orthorhombic TiClI2 (space group #40), Zr on the Ti site (Zr(Ti)), 1/8 substitution | r2SCAN+rVV10 | net spin moment of the cell 6 μB
tetragonal Cu7GaSi2 (space group #139), (100) surface, film thickness 7.9 Å | DFT (LDA) (remark: doubtful: it includes the strain energy of another functional's geometry) | surface energy 1.28 J/m2
trigonal PdNiIn3 (space group #164) | hybrid DFT (HSE06) | computed band gap 0.00 eV
TaW2Mo5 (space group P42/mmc) | HISS | density of states within about 0.4 eV of the Fermi level 0.340 states/eV per atom
monoclinic AsSb3P2 (space group #8) | rev-vdW-DF2 | density of states within about 0.4 eV of the Fermi level 0.147 states/eV per atom | energy of mixing from AsP5 and AsSb5 in the Cm structure 31.29 meV/atom
orthorhombic lanthanum vanadite (LaVO3) (space group #62), Cl on the O site (Cl(O)) (5-fold site), 1/24 substitution | r2SCAN+D3(BJ) (remark: not the ground state; doubtful: it includes the strain energy of another functional's geometry) | substitution energy 4.15 eV
cubic ScPdNiGa (space group #216) | hybrid DFT (HSE06) | computed band gap 0.00 eV
hexagonal Mg4Pd2GaAl (space group #187), (11-20) surface, film thickness 8.8 Å | hybrid DFT (HSE06) | computed band gap 0.00 eV
cubic SrPd4In (space group #216), Cu on the Pd site (Cu(Pd)), 1/16 substitution | r2SCAN+rVV10 | density of states within about 0.4 eV of the Fermi level 0.386 states/eV per atom
LiO2Cl (space group P42/ncm), sheet, 2 layers | MVS | computed smallest direct gap 3.354 eV
Pd8SbP2 (space group C2/m) | HSEsol | density of states within about 0.4 eV of the Fermi level 0.291 states/eV per atom
monoclinic wolframite NbScO4, Na atom occupying a Sc lattice site, 1/4 substitution | hybrid DFT (HSE06) | computed widest gap near the Fermi level 2.675 eV | computed gap between filled and empty levels 2.201 eV | net spin moment of the cell 2 μB | largest spin moment on one atom 0.817 μB; vs experiment: undoped NbScO4 (monoclinic wolframite-type, P2/c): band gap 4.8 eV (powder, UV-vis diffuse reflectance)
delta-gallium selenide, Al on the Ga site (Al(Ga)) (site 2 of 4), 1/24 substitution | r2SCAN+D3(BJ) | lattice constant a 3.754 Å | lattice constant c 32.22 Å | mean distance from the doped site to its 4 nearest neighbours 2.437 Å | change in volume per atom 0.049 %
cubic RuPdAs (space group #216), (110) surface, film thickness 8.1 Å | r2SCAN+SOC | density of states within about 0.2 eV of the Fermi level 0.578 states/eV per atom
tetragonal LuCu2Si2 (space group #139), (100) surface, film thickness 7.7 Å | DFT (r2SCAN) | mean distance to the nearest neighbour 2.441 Å | distance between the film's outermost nuclei 6.146 Å | shortest distance between two atoms 2.304 Å
Sc2ZrN3, slab cut parallel to the (001) plane, approx. thickness: 10 Å, orientation: {110} (parent cubic basis), substitution: In for outermost Sc | hybrid DFT (HSE06) | computed band gap 0.00 eV